Computed values

Sc5VN6 (space group P-3m1) by LDA → density of states within about 0.4 eV of the Fermi level 0.199 states/eV per atom
ordered Hg0.25Zn0.75S0.5Se0.5 (space group P3m1, #156) by PBEsol → lattice constant a 3.971 Å, lattice constant c 13.07 Å, density 5.756 g/cm³, mean distance to the nearest neighbour 2.402 Å
Sc2Ge2Te5 (space group P-3m1, #164), external pressure of 2 GPa by LDA (remark: doubtful: the gap is so narrow that the bands may be inverted) → hole mass (harmonic mean over directions) 0.278 m_e
ordered AlAs0.5Sb0.5 (space group R3m, #160) by WC → mean electron effective mass 0.10 electron masses
NbMoN2 (space group P-6m2, #187) by LDA → volume 9.9 Å³ per atom
ordered Sn0.25Ge0.75 (space group P3m1, #156), +1% [0001] uniaxial strain by MACE-MPA-0 (machine-learned potential) → energy relative to the unstrained cell 0.804 meV/atom, uniaxial stress, positive in tension 0.974 GPa
ordered Si0.5Ge0.125Sn0.375 (space group P2, #3), -3% biaxial strain parallel to (001) by GFN1-xTB (tight binding) → energy relative to the unstrained cell 11.60 meV/atom, mean in-plane stress, positive in tension -2.447 GPa
MgCoO2 (space group P2_1/m, #11) by PBE+U → net magnetic moment 0.00 μB per atom
ScGe2SbTe5 (space group P3m1), +0.75% biaxial strain in the (0001) plane by rev-vdW-DF2 → calculated band gap 0.39 eV
tetragonal barium peroxide (space group I4/mmm, #139) by PBE → density 5.442 g/cm³, mean distance to the nearest neighbour 1.907 Å, lattice constant a 3.853 Å, mean distance from the Ba site to its 10 nearest neighbours 2.807 Å [measured: density = 5.43 g/cm³ (tetragonal), a = 3.79 Å (C11)]
Fe5CoPtNi (space group P4/mmm, #123), +0.8% [010] uniaxial strain by MACE-MPA-0 (machine-learned potential) → volume 12.4 Å³ per atom
rhombohedral CsGeBr3 (space group R3m) by PBE → volume 37.9 Å³ per atom
L10 PdNi (space group P4/mmm, #123) by r²SCAN → bulk modulus 198 GPa
Si2N2O (space group Cmc21), +1% uniaxial strain along [010] by PBE → lattice constant a 8.942 Å, lattice constant b 5.603 Å, lattice constant c 4.892 Å, density 2.715 g/cm³, mean distance to the nearest neighbour 1.677 Å, shortest distance from Si to its first shell of neighbours 1.639 Å [measured: Si2N2O (Cmc21): a = 8.871, b = 5.491, c = 4.85 Å (diffraction, on the paper's own axes); unstrained Si2N2O (Cmc21): density = 2.8 g/cm³ (theoretical (fully dense) density)]
Zr3N2 (space group R-3c, #167), -1.5% (10-10) biaxial strain, out-of-plane dimension fixed by r²SCAN → mean distance to the nearest neighbour 2.233 Å, shortest distance from Zr to its first shell of neighbours 2.230 Å, longest distance from Zr to its first shell of neighbours 2.293 Å
lead titanate (space group Amm2, #38) by PBEsol → density 8.152 g/cm³, mean distance to the nearest neighbour 1.988 Å, lattice constant a 3.892 Å, lattice constant b 5.586 Å, lattice constant c 5.680 Å, shortest distance from Pb to another atom 2.442 Å [measured: PbTiO3 (P4mm): density = 7.96 g/cm³]
rhombohedral barium titanate, -2% biaxial strain parallel to (0001) by PBE → volume 13.1 Å³ per atom [measured: unstrained BaTiO3 (R3m): volume = 12.84 Å³/atom (diffraction)]
Zr2CSn MAX phase (space group P63/mmc), +0.75% biaxial strain in the (0001) plane by r²SCAN → lattice constant a 3.405 Å, lattice constant c 14.56 Å, density 7.115 g/cm³, mean distance to the nearest neighbour 2.518 Å, shortest distance from C to its first shell of neighbours 2.323 Å, longest distance from C to its first shell of neighbours 2.323 Å [measured: unstrained Zr2CSn (P63/mmc): a = 3.36, c = 14.6 Å, density = 7.2 g/cm³ (theoretical density from lattice parameters)]
GaAlB2N4 (space group Cm), -3% biaxial strain in the (100) plane by PBEsol → mean electron effective mass 0.63 electron masses
wurtzite gallium phosphide, -0.8% biaxial strain parallel to (10-10) by PBE0@PBE → calculated band gap 2.63 eV [measured: GaP (P63mc): band gap = 2.19 eV (nanostructure, film, 10 K, photoluminescence excitation)]
tellurium dibromide (space group P4_2/mnm, #136) by r2SCAN+D3(BJ) → hole mass (harmonic mean over directions) 1.065 m_e
LaSc2BO6 (space group R32, #155) by vdW-DF-C09 → calculated smallest direct gap 3.534 eV
Co2FeAl3O8 (space group R-3m, #166) by PBE+U → lattice constant a 5.809 Å, lattice constant c 14.49 Å
antiperovskite Ti3InC by PBEsol → lattice constant a 4.200 Å, density 6.062 g/cm³, mean distance to the nearest neighbour 2.274 Å [measured: a = 4.199 Å (perovskite)]
Hf3SnO8 (space group P-43m, #215) by PBEsol → lowest optical phonon at the zone centre (negative if imaginary) 115.4 cm⁻¹, mean electronic relative permittivity 5.140, long-wavelength refractive index (mean over directions) 2.267, birefringence (extraordinary less ordinary index) 0.000
2H delafossite copper gallium oxide, -1.5% biaxial strain parallel to (0001) by HSE06+D3(BJ) → calculated smallest direct gap 3.605 eV [measured: unstrained CuGaO2 (Pna21): band gap = 1.47 eV (powder, diffuse reflectance absorption edge)]
Sn3SeTe2 (space group C2/m), -1.6% uniaxial strain along [010] by r²SCAN → lattice constant a 7.685 Å, lattice constant b 13.08 Å, lattice constant c 7.679 Å, density 6.287 g/cm³, mean distance to the nearest neighbour 3.068 Å, shortest distance from Sn to its first shell of neighbours 3.030 Å
InB4Sb5 (space group Cm, #8) by PET-OMat-S (machine-learned potential) → lowest optical phonon at the zone centre (negative if imaginary) 43.27 cm⁻¹
Sr2TiMnO6 (space group P4/mmm, #123), -0.8% biaxial strain parallel to (001) by PBE (remark: not the ground state; doubtful) → density of states within about 0.2 eV of the Fermi level 0.078 states/eV per atom, spin polarisation near the Fermi level 65.23 %
LiLaF4 (space group P-6m2) by PBEsol → density 5.083 g/cm³, mean distance to the nearest neighbour 2.354 Å, lattice constant a 4.020 Å, lattice constant c 5.178 Å, mean distance from the Li site to its 3 nearest neighbours 2.321 Å
thortveitite-type In2Ge2O7 (space group C2/m), at 6 GPa by r²SCAN → longest distance from In to its first shell of neighbours 2.201 Å, change in volume -3.867 %
Co2PdNi2 (space group R-3m, #166), external pressure of 20 GPa by r²SCAN → density of states within about 0.2 eV of the Fermi level 0.996 states/eV per atom, spin polarisation near the Fermi level -72.42 %, largest spin moment on one atom 1.924 μB